DFT results

1. SnAg₃ (space group Fm3̄m, cubic): PET-OMat-S (machine-learned potential) cell volume per atom 20 Å^3/atom; vs experiment: SnAg3 (Pmmn): volume 18.49 Å³/atom (diffraction)
2. ordered Zr₀.₆Hf₀.₄O₂ (space group C2/m, monoclinic): DFT-PBEsol formation energy from the elements -3.6 eV per atom
3. Fe₃CrSi₄ (space group R3, rhombohedral): DFT-r2SCAN (remark: doubtful: it includes the strain energy of another functional's geometry) formation energy from the elements -0.2 eV per atom
4. ZnSn₂O₃, two-dimensional (2D) nanosheet, ε_biax = +4% in plane: PET-OMAD-S (machine-learned potential) elastic strain energy 21.81 meV atom⁻¹, mean normal membrane stress (tension positive) 2.326 N/m
5. AlInPSb (space group P3m1, trigonal): PET-MAD-S 1.6 (machine-learned potential) cell volume per atom 27 Å^3/atom
6. ScInGa2O6 (space group R3), -2.4% uniaxial strain along [1-100]: DFT-PBE CBM effective mass 0.31 m_0
7. SnZrPb₂O₆ (space group I4mm, tetragonal): PET-OMAD-S (machine-learned potential) energy relative to the Pmm2 ordering -13.18 meV atom⁻¹
8. sapphire (Al₂O₃), P = 7.5 GPa: DFT-PBEsol theoretical min. direct gap 6.386 eV; vs experiment: Al2O3 (R-3c) at ambient pressure: band gap 9.0 eV
9. CaTiO2S (space group P3m1): MACE-MPA-0 (machine-learned potential) Hill shear modulus 38.66 GPa, Hill-averaged Young's modulus 103.7 GPa, elastic modulus C11 137.4 GPa, elastic modulus C12 100.5 GPa, elastic modulus C13 77.58 GPa, elastic modulus C33 196.5 GPa
10. WNbO₄ (space group P6̄m2, hexagonal): PBE+rVV10L density of electronic states g(E) within roughly 0.2 eV on either side of the Fermi level 0.433 states/eV per atom
11. rutile GeO2 (space group P42/mnm), +2% uniaxial strain along [001]: GW (G₀W₀@PBE) theoretical electronic band gap 3.0 eV; vs experiment: unstrained GeO2 (rutile, P42/mnm): band gap 4.68 eV
12. Co₂Fe₄EuGe₆ (space group Cmcm, orthorhombic): PBE+U lattice parameter along the a axis 8.123 angstrom, b 17.54 angstrom, c 5.142 angstrom
13. FePtPdNi (space group Pmmm): DFT-PBEsol lattice parameter along the a axis 3.620 angstrom, b 3.787 angstrom, c 3.807 angstrom, density 13.24 g/cc, mean NN distance 2.619 angstrom, minimum distance from Pt to its nearest neighbors 2.619 angstrom
14. Al₃In₂PSb₄ (space group R3m, rhombohedral): PET-OMat-S (machine-learned potential) lowest zone-centre optic mode frequency (negative when imaginary) 27.83 cm^-1
15. VLiCs₂O₄ (space group Cmc2₁, orthorhombic): PBE+U theoretical electronic band gap 4.2 eV; vs experiment: band gap 3.7 eV (orthorhombic Cmc21, powder, UV-vis-NIR diffuse reflectance)
16. MnCdSe₂ (space group Pm, monoclinic): DFT-PBEsol cell volume per atom 26 Å^3/atom
17. MgCdC12 (space group P6/mmm), at 5 GPa: DFT-PBEsol change in cell volume -10.80 %
18. ordered W₀.₇₅Mo₀.₂₅S₂ (space group P6̄m2, hexagonal), uniaxial strain ∥ [0001]: +1.2%: B3LYP theoretical min. direct gap 2.511 eV; vs experiment: W0.75Mo0.25S2 (alloy, P63/mmc): optical gap 1.9 eV (1 layer, reflectance contrast at room temperature)
19. GaB₃P₄ (space group Amm2, orthorhombic), Ima2 ordered phase: DFT-r2SCAN (remark: doubtful: it includes the strain energy of another functional's geometry) formation energy from the elements -0.3 eV per atom
20. ordered Hg₀.₈Zn₀.₂Te (space group I4̄m2, tetragonal): PET-OMAD-S (machine-learned potential) cell volume per atom 33 Å^3/atom
21. GeSb2Se2Te2 (space group I-4m2): DFT-PBE theoretical electronic band gap 0.0 eV
22. AlGa₂InSe₆ (space group R3, rhombohedral), +1.6% (0001) biaxial strain: DFT-PBE (remark: doubtful) density of electronic states g(E) within roughly 0.2 eV on either side of the Fermi level 0.016 states/eV per atom
23. PtSb2 (space group P-3m1): DFT (LDA) (remark: doubtful: it includes the strain energy of another functional's geometry) formation energy from the elements -0.3 eV per atom; vs experiment: PtSb2 (Pa-3): formation enthalpy -161 kJ/mol, or -0.556 eV per atom (at 298 K, by direct synthesis calorimetry)
24. Al₂Ga₂InAs₅ (space group Cm, monoclinic), +2% biaxial (001) strain at constant perpendicular cell length: r2SCAN+D3(BJ) CBM effective mass 0.07 m_0
25. TiHfSr₂O₆ (space group Amm2, orthorhombic), -0.75% (001) biaxial strain: DFT-r2SCAN CBM effective mass 1.89 m_0
26. PtSb (space group P6₃/mmc, hexagonal), starting prototype: wurtzite: DFT-PBEsol cell volume per atom 24 Å^3/atom
27. Pb₂Cs₂ClBr₅ (space group Fmm2, orthorhombic): rev-vdW-DF2 CBM effective mass 0.23 m_0
28. cubic BiAlO₃: r2SCAN+SOC (remark: doubtful) hole effective mass (harmonic mean over directions) 1.214 m_0
29. NaO (space group P6₃/mmc, hexagonal): DFT-r2SCAN (remark: doubtful) density of electronic states g(E) within roughly 0.4 eV on either side of the Fermi level 1.737 states/eV per atom
30. CoK₂I₄ (space group P2₁/m, monoclinic), +0.8% (001) biaxial strain: DFT-PBEsol magnetization M 0.4 μB/atom
31. TaInSe2 (space group P-6m2), +4.5% shear strain between [0001] and [1-100]: DFT-PBEsol mean NN distance 2.664 angstrom, minimum distance from Ta to its nearest neighbors 2.571 angstrom, maximum first-shell bond length around tantalum 2.573 angstrom
32. ZrSiO₄ (space group P4/nbm, tetragonal): DFT-PBEsol (remark: doubtful) hole effective mass (harmonic mean over directions) 1.880 m_0